trigonal Ga1 In1 O6 Sc2 [P-3m1], uniaxially strained by -1% along [0001] by DFT-HSE06 -> lowest optical phonon at the zone centre (negative if imaginary) 65.79 cm⁻¹
hexagonal Ga2 Se1 Te1 [P-6m2], uniaxially strained by +1.2% along [11-20] by DFT-r2SCAN -> calculated smallest direct gap 0.555 eV; vs experimental value: GaTe0.5Se0.5 (alloy, monoclinic, C2/m): band gap = 1.8 eV (nanostructure, photoluminescence)
CsRb2KH4 [P4/mmm], -4.5% biaxial strain in the (001) plane, other dimensions held by DD-RSH-CAM -> calculated band gap 4.8 eV
monoclinic Au1 Br4 In1 Rb2 [P2/m] by DFT-r2SCAN -> mean distance from the Au site to its 6 nearest neighbours 3.332 Å
Ba2Sb2O5 [P21/c] by DFT (LDA) -> electron effective mass 0.51 electron masses
tetragonal Ce1 O4 Sn1 [P4/nmm], periodic 2/2 multilayer by DFT-r2SCAN -> formation energy -2.6 eV per atom
rhombohedral boron nitride, 4.5 GPa by r²SCAN+rVV10 (remark: doubtful: two programs disagree under rev-vdW-DF2) -> mean lattice thermal conductivity at 300 K 376.5 W/(m K); vs experimental value: BN (phase not stated) at ambient pressure: thermal conductivity = 60 W/(m K) (ceramic, 298 to 373 K)
tetragonal Hf1 Sc1 Sn1 Zn1 [P4mm] by DFT-HSE06 -> density of states within about 0.2 eV of the Fermi level 0.766 states/eV per atom, mean Fermi velocity 3.490 10⁵ m/s
monoclinic Br8 Mg1 Pb2 Zn1 [C2/m], uniaxially strained by -3% along [010] by B1WC -> calculated smallest direct gap 3.836 eV
tetragonal Cu2 Ga1 Ir1 [P4/mmm] by DFT-PBEsol -> density of states within about 0.2 eV of the Fermi level 0.299 states/eV per atom, mean Fermi velocity 6.035 10⁵ m/s, shear modulus (Hill average) 81.89 GPa, Young's modulus (Hill average) 216.9 GPa, elastic constant C11 282.0 GPa, elastic constant C12 193.4 GPa
trigonal As4 Ca1 Mg5 [P-3m1] by DFT (LDA) -> elastic constant C13 30.74 GPa, elastic constant C33 97.34 GPa, elastic constant C44 34.34 GPa, Poisson's ratio (Hill average) 0.265, longitudinal speed of sound in a polycrystal 5.342 km/s, transverse speed of sound in a polycrystal 3.022 km/s
wurtzite magnesium telluride, +3% shear deformation between [11-20] and [1-100] by DFT-PBEsol -> lowest optical phonon at the zone centre (negative if imaginary) 35.70 cm⁻¹, mean electronic relative permittivity 5.602, long-wavelength refractive index (mean over directions) 2.367
Ca2ZrMnO6 [Fm-3m], on the lattice of Sr2ZrMnO6 by MS-B86bl -> magnetic moment 0.3 μB per atom
monoclinic Ca1 O6 Ta1 V1 [Cm] by DFT-PBEsol -> hole mass (harmonic mean over directions) 5.250 m_e, highest zone-centre vibration of the computed cell 989.4 cm⁻¹, shear modulus (Hill average) 18.02 GPa, Young's modulus (Hill average) 43.13 GPa, Poisson's ratio (Hill average) 0.197, longitudinal speed of sound in a polycrystal 3.365 km/s
Ruddlesden–Popper Sr3Ti2O7 [I4/mmm], under biaxial strain of +0.8% in the (001) plane by DFT-HSE06 -> calculated band gap 3.4 eV; vs experimental value: unstrained Sr3Ti2O7 (I4/mmm): band gap = 3.14 eV (powder, UV-visible diffuse reflectance)
rhombohedral As2 Ga5 Sb3 [R3m] by r²SCAN+SOC -> volume 26 Å³ per atom
CaYTiPt2 [I-4m2] by SCAN+rVV10 -> formation energy -1.0 eV per atom
monoclinic Ga1 In2 Mg2 Ru1 [C2/m] by DFT-PBEsol (remark: doubtful: the cell and its end members may not have kept one structure) -> energy of mixing from Mg2RuGa3 and Mg2RuIn3 in the R-3m structure 19.46 meV/atom
hexagonal Co1 Ge1 Ti1 [P-6m2] by DFT-r2SCAN -> density of states within about 0.4 eV of the Fermi level 0.581 states/eV per atom, spin polarisation near the Fermi level 7.13 %, highest zone-centre vibration of the computed cell 311.4 cm⁻¹, largest spin moment on one atom 0.873 μB
Mn5SbTe2 [I4/mmm] by DFT-HSE06 (remark: doubtful: it includes the strain energy of another functional's geometry) -> formation energy 0.2 eV per atom
Pt6SnPb5 [R32], -2.25% biaxial strain in the (0001) plane, other dimensions held by DFT-PBEsol -> lowest optical phonon at the zone centre (negative if imaginary) 52.28 cm⁻¹
tetragonal S1 Te1 Zn2 [P-4m2], uniaxially strained by -1.6% along [001] by DFT-r2SCAN -> energy relative to the unstrained cell 0.881 meV/atom, uniaxial stress, positive in tension -0.729 GPa
NaBaAgSnS4 [I-4] by PET-OMAD-S (machine-learned potential) -> volume 25 Å³ per atom
NbTi2SiC4 [P3m1] by DFT-HSE06 -> density of states within about 0.2 eV of the Fermi level 0.407 states/eV per atom
tetragonal Al2 Pt4 Sc1 Ti1 [P4/mmm] by DFT-HSE06 -> lowest optical phonon at the zone centre (negative if imaginary) -44.36 cm⁻¹
monoclinic O9 Pb1 Si4 [C2] by MACE-MPA-0 (machine-learned potential) -> bulk modulus 137 GPa
Ga5B3Sb8 [R3m] by DFT-PBEsol -> density of states within about 0.4 eV of the Fermi level 0.082 states/eV per atom, shear modulus (Hill average) 38.96 GPa, Young's modulus (Hill average) 97.10 GPa, elastic constant C11 114.1 GPa, elastic constant C12 36.99 GPa, elastic constant C13 32.27 GPa
Cu2ZnHfS4 [I-42m], -0.8% biaxial strain in the (001) plane by DFT-HSE06 -> calculated band gap 2.4 eV
tetragonal Cu2 Ni1 W1 [P4/mmm] by DFT-r2SCAN -> density of states within about 0.2 eV of the Fermi level 1.221 states/eV per atom, mean Fermi velocity 2.701 10⁵ m/s
orthorhombic Co2 Ga1 Hg3 Ni2 [Fmmm] by DFT-r2SCAN -> formation energy 0.3 eV per atom
K2AcSbTe4 [P2/m] by DFT-PBEsol -> shear modulus (Hill average) 14.48 GPa, Young's modulus (Hill average) 36.75 GPa, Poisson's ratio (Hill average) 0.269, longitudinal speed of sound in a polycrystal 2.974 km/s, transverse speed of sound in a polycrystal 1.673 km/s
monoclinic K2 S3 Se1 Sn1 Th1 [Pm] by DFT-PBEsol -> transverse speed of sound in a polycrystal 2.213 km/s, elastic Debye temperature 241.0 K